* Zr2Fe3Ge (space group P63/mmc), no spin: GGA-PBEsol (remark: doubtful: it includes the strain energy of another functional's geometry) E − E_FM (reference started ferromagnetic) 196.9 meV per Fe atom
* ordered Ta₁.₅Nb₀.₅O₅ (space group Pm), +4.5% equibiaxial strain in (100): GGA-PBEsol longest Nb–neighbour distance in the first coordination sphere 2.341 Å, strain along the (100) plane normal -3.041 %
* SnGeSiN₄ (space group Pm): PET-OMAD-S+D3(BJ) (machine-learned potential) (remark: without LO-TO splitting) highest Γ-point phonon frequency 935 cm-1
* SrNb2C2 (space group P2/m), -3% biaxial strain in the (001) plane: r2SCAN meta-GGA cell volume per atom 16.9 Å^3/atom
* siderite (ferrous carbonate) (space group R3̄c): r2SCAN meta-GGA cell volume per atom 9.6 Å^3/atom; vs expt.: volume = 9.75 Å³/atom (diffraction)
* ZnGeO₂ (space group P4/nmm): rev-vdW-DF2 (remark: doubtful) c 7.551 Å
* HfZr3 (space group P63/mmc), -0.8% biaxial strain in the (0001) plane: GGA-PBEsol (remark: doubtful) total energy per atom referenced to zero strain 1.490 meV atom⁻¹
* PdCo (space group Pmmn), +0.75% equibiaxial strain in (010): GGA-PBEsol longest Co–neighbour distance in the first coordination sphere 2.951 Å, strain along the (010) plane normal -1.117 %
* Cd2ZnS2Se (space group Imm2), -3.6% uniaxial strain along [010]: GGA-PBEsol (remark: doubtful) one-third of the trace of the high-frequency dielectric tensor 6.816, orientationally averaged refractive index in the long-wavelength limit 2.611
* ZnSr₂N₂ (space group I4/mmm): PET-MAD-S 1.6 (machine-learned potential) formation energy -0.76 eV/atom
* ordered MoS₁.₅Se₀.₅ (space group P2₁/m), +2.4% equibiaxial strain in (001): GFN1-xTB (tight binding) (remark: doubtful: it relaxed to a cell whose proportions differ from the given one's by over 8%) total energy per atom referenced to zero strain 11.36 meV atom⁻¹, average in-plane stress (σ_xx + σ_yy)/2 (tensile > 0) 3.947 GPa
* Sn₄Li₉ (space group P6₃/mmc): MACE-MPA-0 (machine-learned potential) C44 13.62 GPa
* Sr3GeSe (space group P3m1): GGA-PBEsol cell volume per atom 33.6 Å^3/atom
* Zn₂BeCdSe₂Te₂ (space group Cmm2): r2SCAN meta-GGA D_calc 5.410 g/cm³, mean nearest-neighbor separation 2.441 Å, a-axis lattice constant 8.371 Å, b 8.390 Å, c 5.815 Å, average distance from the Be site to its 4 nearest neighbors 2.390 Å
* NbZr₄HfN₆ (space group Cm), +1.5% equibiaxial strain in (001): r2SCAN meta-GGA a-axis lattice constant 16.91 Å, b 3.262 Å, c 5.533 Å, D_calc 8.314 g/cm³, mean nearest-neighbor separation 2.248 Å, d_min(Nb–first shell) 2.258 Å
* TiCl₄ (titanium(IV) chloride) (space group P2/c), cell parameters taken from ZrCl₄: HSE03 calculated energy gap 3.42 eV
* Al₂FeTa₃B (space group Fd3̄m): GGA-PBE cell volume per atom 14.3 Å^3/atom
* AlTaO₄ (aluminium tantalate) (space group C2/m), -1% equibiaxial strain in (001): GGA-PBEsol electron effective mass m* 1.16 m_e
* PbZrBa₂O₆ (space group P4/mmm), -3% uniaxial deformation along [001]: PBE0@PBE calculated energy gap 2.91 eV
* LiAuTa2O6 (space group R3): SevenNet-l3i5 (machine-learned potential) lowest zone-centre optic mode frequency (negative when imaginary) 48.57 cm-1
* ordered Ba₀.₅Ca₀.₅PbO₃ (space group P4/mmm): r2SCAN meta-GGA (remark: doubtful: it includes the strain energy of another functional's geometry) formation energy -1.82 eV/atom
* cubic zirconium mononitride, under 10 GPa pressure: DFT-LDA mean density of states in a window of roughly ±0.2 eV centred on E_F 0.311 states/eV per atom, average v_F 10.70 10⁵ m/s
* Na2AgBi3S6 (space group C2/m), -0.5% biaxial strain in the (001) plane: GGA-PBE electron effective mass m* 0.24 m_e
* Ta2TiC3 (space group P-3m1), -2.4% uniaxial strain along [0001]: GGA-PBE a-axis lattice constant 3.159 Å, c 7.479 Å, D_calc 11.45 g/cm³, mean nearest-neighbor separation 2.203 Å, d_min(Ti–first shell) 2.193 Å, longest Ti–neighbour distance in the first coordination sphere 2.193 Å